Calculated properties

Crystal; Symmetry; System; Method; Calculated E_g^dir [eV]; experimental value
GeO₂Sn; P4mm; -; DFT (LDA); 1.918; -
GeHfO4; P-3m1; at 2 GPa; HSE06@PBE; 4.387; -
Ga₄Se₃Te; P3m1; under an applied pressure of 4 GPa; HSE06@PBE; 1.268; -
Na₃PS₄; P4̄2₁c; under an applied pressure of 1.5 GPa; DFT (LDA); 1.896; Na3PS4 (P-421c) at ambient pressure: band gap = 4.05 eV (powder, UV-vis diffuse reflectance)